Relaxed structures from a DFT study of Zn on Mo's site in MoTe2 (P63/mmc)

They can include metastable forms and reference structures, such as a clean host or a free molecule. Learned potentials proposed many of the starting structures, and made any amorphous part.

A periodic cell (Mo17Te36Zn), relaxed in r2SCAN+rVV10:
54
Lattice="10.6266 0 0 5.3133 9.2029 0 0 0 14.1809" pbc="T T T"
Te 5.344 0.986 1.577
Te 12.372 7.221 1.605
Te 10.57 4.247 1.724
Te 8.921 7.205 1.672
Te 1.851 0.905 1.772
Te 3.438 4.04 1.829
Te 7.08 4.1 1.758
Te 5.32 7.113 1.75
Te 8.888 1.024 2.017
Mo 3.743 1.886 3.542
Mo 6.85 2.035 3.542
Mo 5.295 5.083 3.542
Mo 8.785 5.266 3.543
Mo 12.329 5.35 3.539
Mo 7.17 8.017 3.541
Mo 14.071 7.978 3.541
Mo 10.694 8.245 3.542
Zn 10.968 2.307 3.551
Te 8.877 1.027 5.07
Te 1.849 0.902 5.309
Te 3.436 4.04 5.252
Te 7.08 4.101 5.326
Te 5.319 7.113 5.332
Te 10.571 4.25 5.365
Te 8.921 7.205 5.411
Te 5.34 0.985 5.505
Te 12.373 7.219 5.477
Te 3.533 2.041 8.837
Te 7.087 2.041 8.84
Te 10.621 2.043 8.833
Te 5.3 5.102 8.833
Te 8.841 5.108 8.839
Te 12.391 5.107 8.836
Te 7.072 8.169 8.838
Te 14.171 8.181 8.836
Te 10.619 8.177 8.857
Mo 1.767 1.018 10.631
Mo 5.312 1.032 10.634
Mo 8.86 1.024 10.631
Mo 3.535 4.086 10.632
Mo 7.075 4.089 10.632
Mo 10.62 4.093 10.632
Mo 5.308 7.149 10.633
Mo 8.843 7.152 10.633
Mo 12.405 7.154 10.63
Te 3.531 2.04 12.429
Te 7.089 2.042 12.426
Te 10.622 2.042 12.429
Te 5.299 5.102 12.431
Te 8.841 5.107 12.425
Te 12.391 5.107 12.426
Te 7.072 8.17 12.426
Te 10.621 8.174 12.409
Te 14.169 8.181 12.425

A periodic cell (Mo17Te36Zn), relaxed in r2SCAN+rVV10:
54
Lattice="10.6266 0 0 5.3133 9.2029 0 0 0 14.1809" pbc="T T T"
Te 5.292 0.945 1.535
Te 12.314 7.185 1.548
Te 1.81 0.894 1.746
Te 7.026 4.07 1.744
Te 10.549 4.191 1.727
Te 5.262 7.09 1.732
Te 8.877 7.163 1.669
Te 3.377 3.999 1.797
Te 8.772 0.954 1.956
Mo 3.715 1.863 3.516
Mo 6.771 1.991 3.515
Zn 10.79 2.189 3.516
Mo 5.217 5.046 3.515
Mo 8.759 5.217 3.522
Mo 12.315 5.348 3.515
Mo 13.976 7.922 3.514
Mo 7.119 8.017 3.509
Mo 10.662 8.214 3.516
Te 8.761 0.958 5.074
Te 3.378 3.999 5.235
Te 1.793 0.902 5.263
Te 7.023 4.07 5.29
Te 10.548 4.203 5.322
Te 5.264 7.091 5.292
Te 8.87 7.174 5.361
Te 5.292 0.945 5.497
Te 12.316 7.185 5.484
Te 3.528 2.038 8.816
Te 7.081 2.039 8.816
Te 10.617 2.039 8.813
Te 5.297 5.1 8.812
Te 8.836 5.104 8.813
Te 12.386 5.102 8.814
Te 7.067 8.167 8.813
Te 10.612 8.173 8.838
Te 14.166 8.178 8.814
Mo 1.764 1.013 10.61
Mo 5.307 1.03 10.613
Mo 8.853 1.02 10.611
Mo 3.531 4.084 10.611
Mo 7.073 4.085 10.611
Mo 10.615 4.091 10.611
Mo 5.304 7.15 10.612
Mo 8.835 7.146 10.611
Mo 12.402 7.149 10.61
Te 3.528 2.038 12.408
Te 7.084 2.039 12.408
Te 10.617 2.039 12.409
Te 5.297 5.101 12.41
Te 8.838 5.103 12.408
Te 12.387 5.103 12.406
Te 7.069 8.168 12.408
Te 10.614 8.169 12.386
Te 14.164 8.178 12.407

A periodic cell (Mo17Te36Zn, charge -1, net moment 3 μB), relaxed in r2SCAN+rVV10:
54
Lattice="10.6266 0 0 5.3133 9.2029 0 0 0 14.1809" pbc="T T T"
Te 5.325 1.018 1.641
Te 1.835 0.954 1.748
Te 10.583 4.244 1.72
Te 5.321 7.172 1.744
Te 8.892 7.217 1.674
Te 12.381 7.221 1.654
Te 3.495 4.088 1.807
Te 7.098 4.116 1.758
Te 8.855 1.044 1.852
Mo 3.676 1.962 3.54
Mo 6.936 2.049 3.529
Zn 10.903 2.273 3.542
Mo 5.325 5.142 3.536
Mo 8.814 5.295 3.537
Mo 12.37 5.308 3.536
Mo 7.169 8.081 3.538
Mo 14.106 8.079 3.529
Mo 10.654 8.233 3.535
Te 8.881 1.056 5.183
Te 1.851 0.947 5.343
Te 3.496 4.09 5.268
Te 7.099 4.111 5.311
Te 5.317 7.172 5.326
Te 5.339 1.017 5.427
Te 10.587 4.251 5.359
Te 8.896 7.216 5.399
Te 12.388 7.225 5.412
Te 3.541 2.043 8.831
Te 7.089 2.042 8.831
Te 10.627 2.043 8.832
Te 5.309 5.107 8.831
Te 8.851 5.109 8.831
Te 12.397 5.108 8.828
Te 7.08 8.175 8.831
Te 10.626 8.18 8.847
Te 14.172 8.182 8.83
Mo 1.778 1.02 10.627
Mo 5.318 1.033 10.631
Mo 8.859 1.023 10.629
Mo 3.541 4.088 10.628
Mo 7.087 4.088 10.628
Mo 10.629 4.096 10.628
Mo 5.315 7.157 10.628
Mo 8.851 7.154 10.628
Mo 12.41 7.153 10.627
Te 3.539 2.042 12.428
Te 7.091 2.042 12.428
Te 10.628 2.043 12.423
Te 5.31 5.106 12.424
Te 8.852 5.108 12.423
Te 12.398 5.108 12.425
Te 7.082 8.176 12.424
Te 10.628 8.175 12.412
Te 14.172 8.18 12.424

A periodic cell (Mo17Te36Zn, charge -1, net moment 3 μB), relaxed in r2SCAN+rVV10 with forces of up to 0.19 eV/Å left:
54
Lattice="10.6266 0 0 5.3133 9.2029 0 0 0 14.1809" pbc="T T T"
Te 5.284 0.962 1.633
Te 12.329 7.173 1.644
Te 1.797 0.915 1.74
Te 10.552 4.183 1.733
Te 5.262 7.127 1.742
Te 8.844 7.161 1.664
Te 3.449 4.038 1.793
Te 7.048 4.062 1.756
Te 8.8 0.991 1.862
Mo 3.641 1.916 3.526
Mo 6.877 1.994 3.538
Mo 5.271 5.089 3.53
Mo 8.765 5.245 3.528
Mo 12.335 5.266 3.526
Mo 7.124 8.035 3.523
Mo 14.036 8.025 3.539
Mo 10.6 8.178 3.53
Zn 10.701 2.102 3.558
Te 8.758 0.967 5.249
Te 1.783 0.919 5.303
Te 3.446 4.036 5.263
Te 7.05 4.067 5.308
Te 10.543 4.183 5.327
Te 5.27 7.126 5.318
Te 5.27 0.96 5.431
Te 8.837 7.163 5.391
Te 12.321 7.16 5.42
Te 3.537 2.044 8.828
Te 7.084 2.044 8.827
Te 10.626 2.046 8.829
Te 5.308 5.109 8.829
Te 8.85 5.11 8.827
Te 12.395 5.109 8.824
Te 7.078 8.177 8.827
Te 10.622 8.18 8.845
Te 14.169 8.182 8.826
Mo 1.776 1.02 10.625
Mo 5.314 1.034 10.627
Mo 8.856 1.024 10.623
Mo 3.539 4.089 10.624
Mo 7.086 4.09 10.625
Mo 10.627 4.099 10.625
Mo 5.313 7.16 10.625
Mo 8.846 7.154 10.626
Mo 12.408 7.154 10.623
Te 3.537 2.044 12.425
Te 7.088 2.043 12.423
Te 10.625 2.044 12.419
Te 5.309 5.108 12.42
Te 8.851 5.108 12.422
Te 12.396 5.109 12.422
Te 7.079 8.178 12.423
Te 10.626 8.176 12.407
Te 14.169 8.182 12.421

A periodic cell (Mo17Te36Zn, charge -2, net moment 2 μB), relaxed in r2SCAN+rVV10:
54
Lattice="10.6266 0 0 5.3133 9.2029 0 0 0 14.1809" pbc="T T T"
Te 5.338 1.016 1.641
Te 10.599 4.246 1.728
Te 8.902 7.232 1.685
Te 12.399 7.222 1.691
Te 1.839 0.954 1.771
Te 3.511 4.08 1.835
Te 7.136 4.103 1.798
Te 5.345 7.147 1.755
Te 8.899 1.045 1.885
Mo 6.939 2.002 3.545
Mo 14.146 8.076 3.547
Mo 3.707 1.94 3.56
Zn 10.997 2.334 3.572
Mo 5.345 5.136 3.554
Mo 8.865 5.324 3.557
Mo 12.37 5.292 3.556
Mo 7.171 8.069 3.558
Mo 10.654 8.259 3.555
Te 8.935 1.071 5.173
Te 3.513 4.085 5.28
Te 7.136 4.099 5.306
Te 1.86 0.946 5.359
Te 10.603 4.265 5.4
Te 5.339 7.15 5.353
Te 8.906 7.232 5.428
Te 12.409 7.232 5.414
Te 5.356 1.017 5.464
Te 3.532 2.053 8.849
Te 5.302 5.115 8.849
Te 12.391 5.12 8.846
Te 7.07 8.185 8.849
Te 14.166 8.194 8.848
Te 7.082 2.053 8.851
Te 10.62 2.056 8.852
Te 8.844 5.121 8.85
Te 10.618 8.19 8.864
Mo 1.77 1.029 10.646
Mo 8.851 1.034 10.649
Mo 3.532 4.099 10.649
Mo 7.079 4.099 10.649
Mo 10.622 4.113 10.649
Mo 5.306 7.166 10.649
Mo 8.839 7.165 10.647
Mo 12.402 7.165 10.646
Mo 5.309 1.045 10.652
Te 10.62 2.056 12.444
Te 5.302 5.115 12.45
Te 8.842 5.121 12.447
Te 12.39 5.121 12.45
Te 7.072 8.187 12.447
Te 10.619 8.185 12.431
Te 14.164 8.192 12.447
Te 3.528 2.053 12.451
Te 7.084 2.053 12.451

A periodic cell (Mo17Te36Zn, charge -3, net moment 1 μB), relaxed in r2SCAN+rVV10 with forces of up to 0.11 eV/Å left:
54
Lattice="10.6266 0 0 5.3133 9.2029 0 0 0 14.1809" pbc="T T T"
Te 1.932 0.897 1.618
Te 10.609 4.323 1.596
Te 8.909 7.216 1.645
Te 5.404 1.016 1.679
Te 12.45 7.253 1.719
Te 3.551 4.085 1.773
Te 7.139 4.056 1.801
Te 5.317 7.173 1.77
Te 9.07 1.14 2.064
Zn 11.208 2.416 3.354
Mo 3.671 1.952 3.502
Mo 5.35 5.128 3.539
Mo 12.385 5.237 3.493
Mo 8.865 5.309 3.515
Mo 7.189 8.061 3.521
Mo 10.635 8.218 3.54
Mo 6.986 1.978 3.608
Mo 14.147 8.109 3.617
Te 3.516 4.068 5.248
Te 1.785 0.959 5.278
Te 7.144 4.097 5.299
Te 10.586 4.145 5.286
Te 5.358 7.144 5.345
Te 5.287 1.002 5.424
Te 12.379 7.145 5.385
Te 8.895 7.197 5.4
Te 8.763 0.955 5.484
Te 3.534 2.035 8.801
Te 7.085 2.035 8.801
Te 10.629 2.041 8.823
Te 5.311 5.102 8.817
Te 8.857 5.103 8.806
Te 12.395 5.1 8.804
Te 7.082 8.172 8.807
Te 10.622 8.174 8.828
Te 14.17 8.177 8.793
Mo 1.788 1.009 10.614
Mo 5.311 1.035 10.611
Mo 8.848 1.01 10.603
Mo 3.536 4.074 10.608
Mo 7.095 4.076 10.611
Mo 10.628 4.104 10.618
Mo 8.845 7.142 10.613
Mo 12.416 7.149 10.606
Mo 5.312 7.16 10.613
Te 3.54 2.038 12.419
Te 7.093 2.032 12.417
Te 10.624 2.037 12.406
Te 5.312 5.102 12.407
Te 8.847 5.103 12.414
Te 12.406 5.108 12.413
Te 7.08 8.169 12.413
Te 10.63 8.171 12.393
Te 14.169 8.181 12.414

A periodic cell (Mo17Te36Zn, charge -3, net moment 1 μB), relaxed in r2SCAN+rVV10:
54
Lattice="10.6266 0 0 5.3133 9.2029 0 0 0 14.1809" pbc="T T T"
Te 1.887 0.871 1.6
Te 10.549 4.301 1.595
Te 8.863 7.188 1.644
Te 5.358 1.001 1.69
Te 12.399 7.234 1.714
Te 7.082 4.041 1.786
Te 3.504 4.075 1.768
Te 5.261 7.171 1.773
Te 9.043 1.14 2.083
Zn 11.288 2.448 3.355
Mo 3.605 1.944 3.495
Mo 5.302 5.114 3.533
Mo 12.331 5.218 3.491
Mo 8.798 5.277 3.515
Mo 7.152 8.049 3.515
Mo 10.589 8.188 3.537
Mo 6.95 1.982 3.606
Mo 14.08 8.105 3.615
Te 3.47 4.056 5.246
Te 1.733 0.937 5.28
Te 7.08 4.086 5.307
Te 10.526 4.128 5.292
Te 5.303 7.141 5.33
Te 5.238 0.99 5.405
Te 12.325 7.125 5.385
Te 8.847 7.176 5.395
Te 8.708 0.941 5.489
Te 3.528 2.034 8.805
Te 7.078 2.034 8.802
Te 10.625 2.04 8.821
Te 5.304 5.101 8.817
Te 8.851 5.101 8.808
Te 12.39 5.098 8.807
Te 7.075 8.17 8.812
Te 10.615 8.173 8.825
Te 14.164 8.175 8.793
Mo 1.78 1.01 10.616
Mo 5.306 1.032 10.613
Mo 8.844 1.01 10.602
Mo 3.533 4.074 10.61
Mo 7.086 4.077 10.612
Mo 10.622 4.099 10.618
Mo 8.842 7.141 10.614
Mo 5.305 7.156 10.615
Mo 12.408 7.151 10.606
Te 3.535 2.036 12.42
Te 7.088 2.031 12.418
Te 10.618 2.036 12.408
Te 5.307 5.101 12.41
Te 8.842 5.101 12.413
Te 12.399 5.108 12.412
Te 7.075 8.166 12.412
Te 10.625 8.171 12.397
Te 14.163 8.181 12.415

A periodic cell (Mo17Te36Zn, charge -4), relaxed in r2SCAN+rVV10:
54
Lattice="10.6266 0 0 5.3133 9.2029 0 0 0 14.1809" pbc="T T T"
Te 8.699 0.977 1.526
Te 5.231 1.032 1.595
Te 8.846 7.218 1.64
Te 12.335 7.168 1.612
Te 1.705 0.977 1.73
Te 7.068 4.138 1.688
Te 10.521 4.168 1.715
Te 5.307 7.162 1.679
Te 3.458 4.086 1.75
Mo 6.934 2.04 3.392
Mo 14.089 8.112 3.4
Mo 3.591 1.976 3.51
Mo 5.283 5.133 3.472
Mo 8.808 5.283 3.485
Mo 12.321 5.255 3.507
Mo 7.133 8.122 3.489
Mo 10.605 8.227 3.465
Zn 11.263 2.478 3.652
Te 9.03 1.167 4.911
Te 3.484 4.104 5.243
Te 7.073 4.09 5.211
Te 5.269 7.186 5.235
Te 5.359 1.04 5.313
Te 8.862 7.223 5.319
Te 12.4 7.264 5.297
Te 1.879 0.907 5.404
Te 10.537 4.327 5.406
Te 3.543 2.046 8.765
Te 7.091 2.035 8.755
Te 10.616 2.041 8.776
Te 5.309 5.109 8.771
Te 8.841 5.113 8.762
Te 12.393 5.107 8.753
Te 7.074 8.171 8.757
Te 10.627 8.177 8.79
Te 14.164 8.185 8.758
Mo 1.784 1.006 10.56
Mo 5.323 1.042 10.574
Mo 8.833 1.017 10.578
Mo 3.524 4.09 10.572
Mo 7.09 4.075 10.566
Mo 10.624 4.116 10.566
Mo 12.414 7.132 10.571
Mo 5.31 7.168 10.569
Mo 8.833 7.153 10.567
Te 3.53 2.04 12.374
Te 7.087 2.04 12.398
Te 10.626 2.044 12.353
Te 5.308 5.106 12.366
Te 8.845 5.112 12.376
Te 12.389 5.101 12.386
Te 7.079 8.183 12.379
Te 10.624 8.171 12.353
Te 14.164 8.18 12.386

A periodic cell (Mo17Te36Zn, charge -4), relaxed in r2SCAN+rVV10 with forces of up to 0.12 eV/Å left:
54
Lattice="10.6266 0 0 5.3133 9.2029 0 0 0 14.1809" pbc="T T T"
Te 5.32 0.985 1.663
Te 10.635 4.226 1.708
Te 8.884 7.189 1.736
Te 12.392 7.194 1.66
Te 8.779 0.934 1.762
Te 7.107 4.085 1.776
Te 5.346 7.132 1.788
Te 1.772 0.989 1.875
Te 3.495 4.035 1.851
Mo 6.941 1.999 3.536
Zn 10.491 2.19 3.482
Mo 8.872 5.209 3.539
Mo 12.369 5.298 3.546
Mo 3.699 1.905 3.581
Mo 5.326 5.093 3.56
Mo 14.093 8.015 3.552
Mo 7.172 8.083 3.588
Mo 10.675 8.197 3.557
Te 8.85 0.961 5.259
Te 3.491 4.056 5.283
Te 7.124 4.075 5.309
Te 10.648 4.152 5.325
Te 1.847 0.945 5.366
Te 5.329 7.122 5.351
Te 8.911 7.153 5.385
Te 12.395 7.182 5.443
Te 5.369 0.981 5.453
Te 3.537 2.04 8.824
Te 7.09 2.038 8.834
Te 8.85 5.108 8.829
Te 12.391 5.105 8.827
Te 7.079 8.171 8.817
Te 14.166 8.184 8.826
Te 10.626 2.045 8.866
Te 5.309 5.108 8.851
Te 10.624 8.179 8.868
Mo 1.802 0.999 10.635
Mo 8.835 1.01 10.645
Mo 5.313 1.052 10.645
Mo 3.524 4.078 10.641
Mo 7.099 4.08 10.642
Mo 10.623 4.129 10.648
Mo 8.829 7.144 10.64
Mo 12.422 7.139 10.641
Mo 5.316 7.176 10.642
Te 10.63 2.041 12.418
Te 5.308 5.107 12.431
Te 10.624 8.174 12.417
Te 3.53 2.037 12.458
Te 7.088 2.037 12.462
Te 8.843 5.112 12.46
Te 12.398 5.106 12.456
Te 7.083 8.18 12.458
Te 14.166 8.183 12.453

A periodic cell (Mo17Te36Zn, charge +1, net moment 1 μB), relaxed in r2SCAN+rVV10:
54
Lattice="10.6266 0 0 5.3133 9.2029 0 0 0 14.1809" pbc="T T T"
Te 5.339 0.969 1.579
Te 12.377 7.189 1.591
Te 10.613 4.214 1.743
Te 5.33 7.126 1.747
Te 8.936 7.179 1.666
Te 1.865 0.923 1.771
Te 3.487 4.043 1.787
Te 7.107 4.087 1.759
Te 8.833 0.977 1.949
Mo 3.754 1.931 3.535
Mo 6.861 2.015 3.533
Zn 10.824 2.2 3.544
Mo 5.306 5.079 3.534
Mo 8.82 5.262 3.543
Mo 12.416 5.318 3.533
Mo 7.202 8.031 3.525
Mo 14.056 7.964 3.535
Mo 10.704 8.22 3.535
Te 8.828 0.978 5.122
Te 1.863 0.925 5.287
Te 3.488 4.041 5.281
Te 7.103 4.085 5.316
Te 10.613 4.228 5.346
Te 5.333 7.129 5.316
Te 8.925 7.196 5.399
Te 5.344 0.968 5.49
Te 12.376 7.185 5.477
Te 3.541 2.034 8.832
Te 7.092 2.034 8.83
Te 10.627 2.033 8.824
Te 5.311 5.098 8.825
Te 8.85 5.101 8.83
Te 12.401 5.098 8.83
Te 7.081 8.163 8.83
Te 10.628 8.17 8.85
Te 14.177 8.172 8.829
Mo 1.772 1.012 10.623
Mo 5.32 1.023 10.625
Mo 8.866 1.016 10.623
Mo 3.548 4.081 10.623
Mo 7.085 4.082 10.623
Mo 10.629 4.081 10.622
Mo 5.318 7.144 10.624
Mo 8.853 7.145 10.624
Mo 12.413 7.146 10.623
Te 3.54 2.034 12.417
Te 7.094 2.035 12.418
Te 10.627 2.034 12.421
Te 5.311 5.097 12.421
Te 8.851 5.099 12.417
Te 12.4 5.098 12.415
Te 7.082 8.165 12.417
Te 10.63 8.166 12.401
Te 14.175 8.172 12.418

A periodic cell (Mo17Te36Zn, charge -2, net moment 2 μB), relaxed in r2SCAN+rVV10:
54
Lattice="10.6266 0 0 5.3133 9.2029 0 0 0 14.1809" pbc="T T T"
Te 5.349 0.978 1.62
Te 10.605 4.212 1.727
Te 8.903 7.199 1.686
Te 12.397 7.2 1.668
Te 1.843 0.932 1.769
Te 3.494 4.041 1.835
Te 7.127 4.069 1.793
Te 5.337 7.112 1.753
Te 8.885 1.005 1.896
Mo 3.725 1.888 3.548
Mo 5.337 5.096 3.549
Mo 8.863 5.278 3.55
Mo 12.356 5.288 3.548
Mo 7.164 8.044 3.549
Mo 10.67 8.232 3.55
Mo 6.912 1.97 3.55
Zn 10.836 2.228 3.551
Mo 14.125 8.025 3.551
Te 8.874 1.005 5.212
Te 1.838 0.934 5.321
Te 3.492 4.042 5.26
Te 7.127 4.071 5.306
Te 5.338 7.111 5.347
Te 10.605 4.215 5.377
Te 8.903 7.199 5.412
Te 12.396 7.198 5.431
Te 5.344 0.977 5.479
Te 3.535 2.041 8.842
Te 7.086 2.043 8.846
Te 10.624 2.046 8.846
Te 5.304 5.103 8.841
Te 8.847 5.109 8.842
Te 12.393 5.108 8.839
Te 7.074 8.174 8.841
Te 14.171 8.182 8.841
Te 10.62 8.178 8.858
Mo 1.773 1.018 10.641
Mo 5.312 1.032 10.643
Mo 8.857 1.023 10.641
Mo 3.537 4.086 10.642
Mo 7.082 4.09 10.642
Mo 10.624 4.1 10.643
Mo 5.311 7.153 10.642
Mo 8.843 7.153 10.641
Mo 12.407 7.154 10.639
Te 3.533 2.041 12.444
Te 7.089 2.042 12.441
Te 10.625 2.044 12.439
Te 5.305 5.104 12.443
Te 8.846 5.109 12.441
Te 12.394 5.109 12.441
Te 7.076 8.175 12.44
Te 10.623 8.173 12.423
Te 14.169 8.18 12.438

A periodic cell (Mo17Te36Zn, charge -1, net moment 3 μB), relaxed in r2SCAN+rVV10:
54
Lattice="10.6266 0 0 5.3133 9.2029 0 0 0 14.1809" pbc="T T T"
Te 5.342 0.981 1.654
Te 10.604 4.202 1.739
Te 8.905 7.179 1.686
Te 12.392 7.184 1.665
Te 1.852 0.927 1.768
Te 3.511 4.052 1.817
Te 7.112 4.078 1.773
Te 5.333 7.14 1.76
Te 8.865 0.998 1.866
Mo 6.949 2.009 3.548
Mo 5.337 5.106 3.549
Mo 8.83 5.259 3.55
Mo 12.391 5.276 3.549
Mo 14.11 8.039 3.549
Mo 10.664 8.194 3.549
Mo 3.698 1.93 3.551
Zn 10.822 2.189 3.556
Mo 7.187 8.048 3.55
Te 8.867 0.999 5.229
Te 1.858 0.923 5.341
Te 3.512 4.054 5.283
Te 7.112 4.078 5.323
Te 5.332 7.139 5.339
Te 5.346 0.979 5.445
Te 10.606 4.205 5.362
Te 8.907 7.178 5.413
Te 12.394 7.184 5.432
Te 3.537 2.043 8.844
Te 7.084 2.043 8.846
Te 10.624 2.044 8.845
Te 5.306 5.108 8.844
Te 8.848 5.109 8.845
Te 12.393 5.108 8.842
Te 7.076 8.176 8.845
Te 14.168 8.182 8.845
Te 10.621 8.18 8.857
Mo 1.773 1.022 10.641
Mo 5.313 1.032 10.642
Mo 8.857 1.024 10.642
Mo 3.538 4.089 10.641
Mo 7.082 4.09 10.641
Mo 10.625 4.096 10.642
Mo 5.311 7.156 10.642
Mo 8.848 7.154 10.64
Mo 12.404 7.154 10.639
Te 3.535 2.043 12.44
Te 7.086 2.042 12.439
Te 10.624 2.043 12.438
Te 5.306 5.106 12.439
Te 8.848 5.108 12.437
Te 12.394 5.108 12.438
Te 7.078 8.176 12.437
Te 10.624 8.175 12.423
Te 14.167 8.18 12.437

A periodic cell (Mo17Te36Zn, charge -1, net moment 1 μB), relaxed in r2SCAN+rVV10 with forces of up to 0.16 eV/Å left:
54
Lattice="10.6266 0 0 5.3133 9.2029 0 0 0 14.1809" pbc="T T T"
Te 5.354 0.983 1.648
Te 10.597 4.209 1.73
Te 8.912 7.178 1.691
Te 12.4 7.197 1.661
Te 1.856 0.916 1.753
Te 3.488 4.04 1.831
Te 7.1 4.083 1.769
Te 5.331 7.127 1.762
Te 8.888 1.011 1.884
Mo 6.946 2.018 3.547
Mo 5.333 5.098 3.549
Mo 12.356 5.298 3.549
Mo 7.182 8.042 3.549
Mo 3.706 1.891 3.551
Zn 10.867 2.211 3.551
Mo 8.816 5.244 3.551
Mo 14.114 8.037 3.55
Mo 10.682 8.207 3.55
Te 8.892 1.015 5.207
Te 1.857 0.916 5.345
Te 3.488 4.041 5.27
Te 7.099 4.082 5.328
Te 5.331 7.126 5.338
Te 10.598 4.213 5.377
Te 8.911 7.178 5.41
Te 12.4 7.196 5.438
Te 5.358 0.983 5.451
Te 3.536 2.041 8.843
Te 7.086 2.043 8.847
Te 10.625 2.045 8.846
Te 5.301 5.104 8.844
Te 8.845 5.108 8.844
Te 12.392 5.108 8.841
Te 7.074 8.174 8.845
Te 14.17 8.184 8.844
Te 10.621 8.179 8.861
Mo 1.774 1.019 10.641
Mo 5.313 1.034 10.643
Mo 8.858 1.024 10.642
Mo 3.535 4.086 10.641
Mo 7.08 4.09 10.642
Mo 10.624 4.098 10.642
Mo 5.31 7.154 10.642
Mo 8.844 7.153 10.641
Mo 12.407 7.154 10.639
Te 3.535 2.041 12.442
Te 7.088 2.042 12.439
Te 10.625 2.044 12.437
Te 5.302 5.104 12.439
Te 8.845 5.108 12.437
Te 12.393 5.109 12.44
Te 7.075 8.174 12.438
Te 10.623 8.175 12.419
Te 14.168 8.181 12.437

A periodic cell (Mo17Te36Zn, charge -1, net moment 5 μB), relaxed in r2SCAN+rVV10 with forces of up to 0.14 eV/Å left:
54
Lattice="10.6266 0 0 5.3133 9.2029 0 0 0 14.1809" pbc="T T T"
Te 5.327 0.966 1.626
Te 8.935 7.186 1.607
Te 12.369 7.171 1.627
Te 1.861 0.933 1.812
Te 3.53 4.065 1.806
Te 7.136 4.074 1.81
Te 10.614 4.193 1.802
Te 5.339 7.181 1.811
Te 8.822 0.982 1.855
Mo 3.729 1.943 3.549
Mo 6.897 1.944 3.548
Mo 5.33 5.102 3.549
Mo 14.003 8.035 3.55
Mo 10.642 8.173 3.549
Zn 10.77 2.131 3.551
Mo 8.849 5.35 3.55
Mo 12.418 5.297 3.55
Mo 7.302 8.023 3.55
Te 8.824 0.984 5.241
Te 1.864 0.934 5.29
Te 3.531 4.065 5.293
Te 7.136 4.072 5.288
Te 10.613 4.194 5.297
Te 5.338 7.179 5.29
Te 5.329 0.965 5.47
Te 8.936 7.186 5.494
Te 12.37 7.173 5.472
Te 3.536 2.045 8.845
Te 7.085 2.046 8.845
Te 10.624 2.044 8.845
Te 5.308 5.109 8.84
Te 8.848 5.107 8.848
Te 12.396 5.107 8.843
Te 7.075 8.178 8.846
Te 14.171 8.182 8.842
Te 10.625 8.182 8.864
Mo 1.773 1.023 10.642
Mo 5.314 1.038 10.643
Mo 8.855 1.024 10.642
Mo 3.541 4.09 10.642
Mo 7.081 4.091 10.643
Mo 10.627 4.095 10.641
Mo 5.311 7.156 10.641
Mo 8.847 7.155 10.641
Mo 12.41 7.154 10.639
Te 3.535 2.045 12.441
Te 7.086 2.045 12.441
Te 10.623 2.044 12.438
Te 5.308 5.11 12.443
Te 8.848 5.107 12.436
Te 12.396 5.107 12.438
Te 7.076 8.177 12.436
Te 10.627 8.178 12.417
Te 14.17 8.181 12.438
